3R-CuAlO2: theory against experiment

Volume
- measured: 10.04 Å³/atom (diffraction)
- calculated, LDA: 9.627 Å³/atom
- calculated, revPBE: 10.46 Å³/atom
- calculated, PBE0: 9.96 Å³/atom
- calculated, HSEsol: 9.73 Å³/atom
- calculated, PET-OMAD-S+D3(BJ) (machine-learned potential): 9.71 Å³/atom
- calculated, GGA-PBE: 10.26 Å³/atom
- calculated, AM05: 9.947 Å³/atom
- calculated, HSE06: 9.96 Å³/atom
- calculated, r2SCAN+D3(BJ): 9.783 Å³/atom
- calculated, GGA-PBEsol: 9.926 Å³/atom
- calculated, PBE+D3: 9.99 Å³/atom
- calculated, r2SCAN+D4: 9.809 Å³/atom
- calculated, rVV10: 10.36 Å³/atom
- calculated, PBE+D3(BJ): 9.985 Å³/atom

Highest zone-center phonon (calculated without LO-TO splitting)
- measured: 767 cm⁻¹ (delafossite, powder, Raman spectroscopy)
- calculated, HSE06: 772.8 cm⁻¹
- calculated, r²SCAN: 773.1 cm⁻¹
- calculated, LDA: 777.4 cm⁻¹
- calculated, HISS: 800 cm⁻¹
- calculated, optB88-vdW: 727.9 cm⁻¹
- calculated, r2SCAN+D4: 780.4 cm⁻¹
- calculated, GGA-PBEsol: 753.4 cm⁻¹
- calculated, PET-OMat-S (machine-learned potential): 728.6 cm⁻¹
- calculated, PET-OMAD-S (machine-learned potential): 746.3 cm⁻¹
- calculated, BEEF-vdW: 730.1 cm⁻¹
- calculated, PBE+D3(BJ): 750.1 cm⁻¹
- calculated, SevenNet-0 (machine-learned potential): 685.5 cm⁻¹
- calculated, MACE-MPA-0 (machine-learned potential): 722.5 cm⁻¹
- calculated, GGA-PBE: 730.6 cm⁻¹

Lattice constant a
- measured: 2.863 Å (diffraction)
- measured: 2.856 Å (295 K, powder X-ray diffraction)
- calculated, r²SCAN: 2.843 Å
- calculated, r2SCAN0: 2.834 Å
- calculated, revPBE: 2.903 Å
- calculated, r2SCANh: 2.841 Å
- calculated, r2SCAN+D4: 2.835 Å
- calculated, LDA: 2.818 Å
- calculated, GGA-PBE: 2.882 Å
- calculated, HSE06: 2.855 Å
- calculated, PBE0: 2.855 Å
- calculated, HSE06+D3: 2.821 Å
- calculated, revPBE+D3: 2.84 Å
- calculated, GGA-PBEsol: 2.851 Å
- calculated, BLYP: 2.912 Å
- calculated, HSEsol: 2.834 Å

Bulk modulus
- measured: 200 GPa (high-pressure X-ray diffraction)
- calculated, GGA-PBEsol: 182.3 GPa
- calculated, r2SCAN+rVV10: 192 GPa
- calculated, r2SCAN+U: 185 GPa
- calculated, SevenNet-0 (machine-learned potential): 163.7 GPa
- calculated, PET-OMAD-S (machine-learned potential): 179.8 GPa
- calculated, HSE06: 183 GPa
- calculated, PBEsol+D3: 181.9 GPa
- calculated, r²SCAN: 188 GPa
- calculated, PET-OMat-S (machine-learned potential): 165.7 GPa
- calculated, BLYP: 141.3 GPa
- calculated, GGA-PBE: 167.9 GPa
- calculated, SevenNet-l3i5 (machine-learned potential): 171.7 GPa
- calculated, LDA: 195.8 GPa

Density
- measured: 5.104 g/cm³ (rhombohedral, X-ray)
- measured: 5.06 g/cm³ (delafossite)
- calculated, LDA: 5.268 g/cm³
- calculated, B3LYP: 4.98 g/cm³
- calculated, HSEsol: 5.23 g/cm³
- calculated, HSE06: 5.11 g/cm³
- calculated, GGA-PBE: 4.957 g/cm³
- calculated, r2SCANh: 5.17 g/cm³
- calculated, vdW-DF-cx: 5.09 g/cm³
- calculated, GGA-PBEsol: 5.124 g/cm³
- calculated, r²SCAN: 5.14 g/cm³
- calculated, r2SCAN+U: 5.12 g/cm³
- calculated, r2SCAN+rVV10: 5.18 g/cm³